{"compound": "ordered Ga0.5Al1.5O3", "space_group": "No. 148", "system": "R-3 order with 12% unlike pairs", "method": "PBE", "remark": "doubtful: it includes the strain energy of another functional's geometry", "energy relative to the R3 order [meV/atom]": 1.529}
{"compound": "ordered MoSSe0.5Te0.5", "space_group": "No. 156", "method": "MACE-MPA-0 (machine-learned potential)", "remark": "doubtful: it includes the strain energy of another functional's geometry", "formation energy [eV per atom]": -0.61}
{"compound": "TaAg3", "space_group": "Pm-3m", "system": "on the lattice of TaIr3", "method": "WC", "density of states within about 0.2 eV of the Fermi level [states/eV per atom]": 1.628, "mean Fermi velocity [10⁵ m/s]": 2.226}
{"compound": "Pb2SiC", "space_group": "Cm", "method": "MACE-MPA-0 (machine-learned potential)", "bulk modulus [GPa]": 32}
{"compound": "Zn3S2Se", "space_group": "No. 156", "system": "+4.5% biaxial strain in the (0001) plane, other dimensions held", "method": "Stillinger-Weber (force field)", "energy relative to the unstrained cell [meV/atom]": 46.97, "mean in-plane stress, positive in tension [GPa]": 7.545}
{"compound": "InAuAl2P4", "space_group": "No. 25", "system": "-2.4% uniaxial strain along [010]", "method": "PBEsol", "volume [Å³ per atom]": 21.4}
{"compound": "cubic PbTiO3", "method": "MS2", "volume [Å³ per atom]": 12.1, "experimental value": "PbTiO3 (P4mm): volume = 12.62 Å³/atom (298 K, diffraction)"}
{"compound": "Pb2SnSe3", "space_group": "I4/mmm", "system": "at 2 GPa", "method": "PET-OMat-S (machine-learned potential)", "volume [Å³ per atom]": 28.2}